Calculated properties

[PET-MAD-S 1.6 (machine-learned potential)] ZrAu2 (space group I4/mmm), (110) surface, 7.5 Å film: surface energy γ = 1.36 J/m^2
[PBEsol] Al3Pt4ScLa2 (space group C222), substitutional Sn impurity at the Al site (Sn_Al) (4-fold site), sublattice concentration 1/9: lattice parameter a = 6.087 Å, cell length b = 6.128 Å, c lattice constant = 10.71 Å, average of the 4 shortest interatomic distances from the doping site = 2.777 Å, relative variation of the volume per atom = 1.049 %
[HSE06] Ga5Ba6N (space group R-3c), substitutional Cd impurity at the Ga site (Cd_Ga) (4-fold site), sublattice concentration 1/10: substitution energy = 0.60 eV
[r2SCAN+D3(BJ)] MnS6F2 (space group C2/m) (remark: not the ground state): heat of formation = -0.86 eV atom⁻¹
[r²SCAN] Y2Ru3Cu (space group R-3m), neutral Ru vacancy, 24-atom cell: D(E) averaged from about 0.4 eV below to about 0.4 eV above EF = 0.836 states/eV per atom
[HSE06] Ag4Pd5(100) surface (space group I4/mmm), 16.8 Å thick layer (remark: doubtful: it includes the strain energy of another functional's geometry): surface energy γ = 1.39 J/m^2
[HSE06] CsHgBrI2 (space group P21/m), (010) surface, 6.7 Å film: surface energy γ = 0.03 J/m^2
[r²SCAN] VTaB3 (space group Cmcm), neutral vacant vanadium site (Va_V), periodic cell with 50 atoms: average outward displacement of the defect's nearest neighbors = -0.014 Å, maximum host-atom displacement = 0.068 Å
[PET-MAD-S 1.6 (machine-learned potential)] Pb2AgCu3Te6 (space group P1): modulus of rigidity (Hill average) = 10.39 GPa, VRH-averaged elastic modulus E = 28.86 GPa, highest Gamma-point phonon wavenumber of the calculated cell = 177.9 cm⁻¹, Cu2PbTe3–Ag2PbTe3 mixing energy (Imm2 endmembers as reference) = 1.046 meV per atom, νH = 0.389, polycrystalline P-wave velocity = 2.950 km/s
[HSE06+D3] PtSe2 (space group R-3m), 2D slab, 1-layer: calculated Eg = 1.98 eV [experiment: PtSe2 (P-3m1): band gap 0.2 eV (film, 4 layers, 77 K, scanning tunnelling spectroscopy)]
[r²SCAN] In2Ir3V(110) surface (space group P4/mmm), 4.1 Å thick layer: D(E) averaged from about 0.2 eV below to about 0.2 eV above EF = 0.685 states/eV per atom
[PBEsol] InY6Te5 (space group C2/m), neutral vacant Y site (Vac_Y) (site 1 of 2), 36-atom host supercell, chemical potentials taken from the elemental phases: formation energy = 1.48 eV